Simulation summary

## W2SeTe3 (P3m1)
r²SCAN+D3(BJ) results
remark: without LO-TO splitting
highest zone-center phonon frequency: 278 cm⁻¹

## SnGe2O6 (C2)
MACE-MPA-0 (machine-learned potential) results
remark: without LO-TO splitting
highest zone-center phonon frequency: 803 cm⁻¹

## La2MoSbTe2 (P-4m2)
MACE-MPA-0 (machine-learned potential) results
remark: without LO-TO splitting
highest zone-center phonon frequency: 130 cm⁻¹

## YGa2N3 (Immm)
PBE results
remark: without LO-TO splitting
highest zone-center phonon frequency: 574 cm⁻¹

## MgSc6HfO12 (C2)
SevenNet-l3i5 (machine-learned potential) results
remark: without LO-TO splitting
highest zone-center phonon frequency: 768 cm⁻¹

## PbHfSb2S2 (P4mm)
PET-MAD-S 1.6 (machine-learned potential) results
remark: without LO-TO splitting
highest zone-center phonon frequency: 279 cm⁻¹

## L12 Pd3Sn (Pm-3m), +0.5% uniaxial strain along [111]
rev-vdW-DF2 results
remark: without LO-TO splitting
highest zone-center phonon frequency: 200 cm⁻¹

## MoSSe, 2D slab
Stillinger-Weber (force field) results
remark: without LO-TO splitting
highest zone-center phonon frequency: 480 cm⁻¹

## Ga2SeS, sheet
MACE-MPA-0 (machine-learned potential) results
remark: without LO-TO splitting
highest zone-center phonon frequency: 301 cm⁻¹

## beta′-MgAg
r2SCAN results
remark: without LO-TO splitting
highest zone-center phonon frequency: 207 cm⁻¹

## alpha-Sn
GFN1-xTB (tight binding) results
remark: without LO-TO splitting
highest zone-center phonon frequency: 214 cm⁻¹
measured: Sn (diamond cubic (alpha-Sn), Fd-3m): highest zone-centre phonon 198 cm⁻¹ (film, 300 K, Raman spectroscopy)

## Al2TeSe (R3m)
PET-MAD-S 1.6+D3(BJ) (machine-learned potential) results
remark: without LO-TO splitting
highest zone-center phonon frequency: 439 cm⁻¹

## Mn2AlP2 (Cmmm)
MACE-MPA-0 (machine-learned potential) results
remark: doubtful: it relaxed to a cell whose proportions differ from the given one's by over 8%; without LO-TO splitting
highest zone-center phonon frequency: 302 cm⁻¹

## Be2ZnCl6 (C222)
SevenNet-l3i5 (machine-learned potential) results
remark: without LO-TO splitting
highest zone-center phonon frequency: 522 cm⁻¹

## Ca2TiSnO6 (I4/m)
PBEsol results
remark: without LO-TO splitting
highest zone-center phonon frequency: 797 cm⁻¹

## α-NiS, +2% biaxial strain in the (0001) plane
PBEsol results
remark: without LO-TO splitting
highest zone-center phonon frequency: 283 cm⁻¹
measured: unstrained NiS (R3m): highest zone-centre phonon 370 cm⁻¹ (Raman)